| Formula | Symmetry | Case | Theory | Remark | Result | expt. |
|---|---|---|---|---|---|---|
| orthorhombic Sc7Si2Te2 | Imm2 | Br(Te) (7-fold site), substitution level 1/6 | r2SCAN | - | cell parameter a 3.965 Å; cell parameter along the b axis 13.92 Å; lattice constant c 8.769 Å; average distance from the impurity site to the 7 nearest atoms 2.966 Å; relative change in volume per atom -0.646 % | - |
| tetragonal VW2Ge3Si3 | I4mm | - | r2SCAN | - | cell parameter a 3.242 Å; lattice constant c 23.96 Å; theoretical density 9.508 g cm⁻³; average nearest-neighbor distance 2.591 Å; shortest interatomic distance 2.516 Å | - |
| wurtzite-stannite Cu2CdSiS4 | - | Zr(Cu), 12.5% Zr-doped | vdW-DF-cx | - | calculated max. energy gap near EF 0.526 eV; calculated gap between the highest occupied and lowest unoccupied levels 0.000 eV | undoped Cu2CdSiS4 (orthorhombic, Pmn21): band gap 2.45 eV |
| monoclinic Ba4PdSeI2 | P2/m | neutral Se(I) (site 1 of 2), 32 atoms per supercell, pure elements as reference | r2SCAN+SOC | doubtful: it includes the strain energy of another functional's geometry | E_f -1.0 eV | - |
| orthorhombic Ag2SnSSe2 | Cmc21 | (010) face, 7.2 Å thin film | LDA | - | VBM depth below vacuum 5.7 eV | - |
| monoclinic VAlO3 | P21/m | (100) face, 4.9 Å thin film | HSE06 | not the ground state | E_vac − E_CBM 3.7 eV | - |
| LaYbSe2S | Cmc21 | - | HSEsol | 4f levels left out | calculated Eg 1.2 eV | - |
| trigonal BaYCu2Ge2 | P-3m1 | neutral V(Y), 24 atoms per supercell, pure elements as reference | mBEEF | doubtful: it includes the strain energy of another functional's geometry | E_f 3.9 eV | - |
| InGa4PAs4 | Imm2 | (010) surface, 6.0 Å film | PBEsol+D3 | doubtful: it includes the strain energy of another functional's geometry | γ_surf 0.9 J m-2 | - |
| monoclinic ordered GeS0.25Se0.75 | P21/m | free-standing 2D crystal, 1-layer-thick film | LDA | - | E_vac − E_CBM 3.7 eV | - |
| NbMoSi | Pnma | (001) surface, 8.0 Å film | PET-MAD-S 1.6 (machine-learned potential) | - | γ_surf 2.7 J m-2 | - |
| tetragonal Y2MnPt3Ga4 | P-4m2 | neutral V(Ga) (site 1 of 3), supercell size: 30 atoms | r2SCAN | - | density of states N(E) averaged over approximately EF ± 0.4 eV 0.510 states/eV per atom; spin polarization near the Fermi level -3.66 %; net spin magnetic moment per cell 9.298 Bohr magnetons; highest spin magnetic moment among all atomic sites 3.606 Bohr magnetons | - |
| rhombohedral ScInTe2 | R-3m | - | PBEsol | - | wavenumber of the lowest-lying optical phonon at the Brillouin zone centre (negative if imaginary) 59.98 cm-1 | - |
| rhombohedral LiLa2FeO6 | R-3 | Ti(Fe), substitution level 1/4 | r2SCAN+rVV10 | not the ground state | ΔE_sub -3.8 eV | - |
| hexagonal Au3Ag2In | P-6m2 | (11-20) face, 5.9 Å thin film | HSE06 | doubtful | density of states N(E) averaged over approximately EF ± 0.2 eV 0.223 states/eV per atom | - |
| tetragonal MgHgZn2Te4 | I-4 | Li(Zn) (site 1 of 2), substitution level 1/8 | r2SCAN | doubtful | ΔE_sub 0.0 eV | - |
| Ag3Te | P63/mmc | (10-11) surface, 10.6 Å film | r2SCAN | - | average nearest-neighbor distance 2.808 Å; film thickness (nucleus to nucleus) 8.918 Å; shortest interatomic distance 2.781 Å | - |
| monoclinic Sn3O4 | P21/c | - | HSE06+D3 | - | calculated max. energy gap near EF 2.553 eV; calculated gap between the highest occupied and lowest unoccupied levels 2.553 eV | Sn3O4 (P21/c): band gap 2.61 eV (nanostructure, diffuse reflectance) |
| Pt3Au | Pmmm | (110) surface, 6.9 Å film | r2SCAN | - | average nearest-neighbor distance 2.696 Å; film thickness (nucleus to nucleus) 5.075 Å; shortest interatomic distance 2.652 Å | - |
| cubic RhNiZn2 | Fm-3m | (110) face, 8.2 Å thin film | HSE06 | doubtful: it includes the strain energy of another functional's geometry | γ_surf 1.7 J m-2 | - |
| tetragonal YSc4 | I4/mmm | (110) face, 9.3 Å thin film | PBEsol | - | workfunction 2.9 eV | - |
| tetragonal Ba2PdO2F2 | I4/mmm | K(Ba), substitution level 1/10 | PBEsol | - | ΔE_sub 3.4 eV | - |
| monoclinic CaTaNb2O8 | Cm | - | MACE-MPA-0 (machine-learned potential) | - | atomic volume 15 A^3/atom | - |
| monoclinic Ag3In | C2/m | Zn(In), substitution level 1/8 | WC | doubtful: it includes the strain energy of another functional's geometry | ΔE_sub 0.1 eV | - |